When a (100) film of Mg2LaZn2 (about 9 Å thick (on the ordered crystal's own axes), with Ce for the outermost La) is calculated with DFT-HSE06, the density of states within about 0.2 eV of the Fermi level is 0.585 states/eV per atom, the spin polarisation near the Fermi level is 5.84 % and the largest spin moment on one atom is 1.077 μB.

We ran PET-OMat-S (machine-learned potential) on ScZrZn₃ intermetallic (space group Cmcm) and found that its shear modulus (Hill average) is 45.78 GPa, its Young's modulus (Hill average) is 117.1 GPa, its Poisson's ratio (Hill average) is 0.279, its longitudinal speed of sound in a polycrystal is 4.955 km/s, its transverse speed of sound in a polycrystal is 2.744 km/s and its elastic Debye temperature is 346.3 K.

We ran DFT-r2SCAN on the (010) surface plane of MgRuIn₂ intermetallic (space group Cmcm) (10.5 Å thick layer) and found that its work function is 3.13 eV.

When a neutral carbon vacancy defect in Mo₃NbC₂N₂ (space group P6̄m2) (vs. pure elements, 32 atoms/cell) is calculated with DFT-r2SCAN, the defect formation energy is 1.81 eV.

We ran DFT-HSE06 on the (101) surface of Ca3W2N6 (space group I4/mmm) (7.6 Å film) and found that its electron affinity is 3.02 eV.

We ran DFT-HSE06 on the (101̄1) surface plane of La₂CuAl₆Si₄ (lanthanum copper aluminum silicide) (space group R3̄m) (3.6 Å thick layer) and found that its work function is 4.22 eV.

When substitutional silver on the cadmium site (next to 1 Se and 3 Te) in Hg₂Cd₂SeTe₃ (space group Pm) (substitution level 1/8) is calculated with r2SCAN+rVV10 (remark: doubtful: it includes the strain energy of another functional's geometry), the substitution energy is 1.45 eV.

When the (110) surface of TiAuZn2 (space group F-43m) (6.6 Å film) is calculated with r2SCAN+SOC, the density of states within about 0.2 eV of the Fermi level is 0.700 states/eV per atom.

We ran DFT-PBEsol on BaO₂ (barium oxide) (space group Cmce) and found that its energy of formation is -1.93 eV per atom. In experiments on BaO2 (I4/mmm), the formation enthalpy is -634.2 kJ/mol, or -2.191 eV/atom (298 K, Kubaschewski thermochemical tables).

We ran DFT-HSE06 on the (110) surface plane of Co₂AgAl₃ intermetallic (space group P4/mmm) (8.0 Å thick layer) (remark: doubtful: it includes the strain energy of another functional's geometry) and found that its surface energy is 1.89 J/m².

When CoNi6Cu (space group P4/mmm) is calculated with r2SCAN+rVV10, the density of states within about 0.4 eV of the Fermi level is 0.980 states/eV per atom, the spin polarisation near the Fermi level is -70.23 % and the largest spin moment on one atom is 2.055 μB.

We ran DFT-r2SCAN on Al substituting for Ga (site 1 of 3) in Y2Cu3InGa4 (space group C222) (1 in 12) and found that its lattice constant a is 5.780 Å, its lattice constant b is 5.808 Å, its lattice constant c is 10.67 Å, its mean distance from the doped site to its 4 nearest neighbours is 2.457 Å and its change in volume per atom is 0.065 %.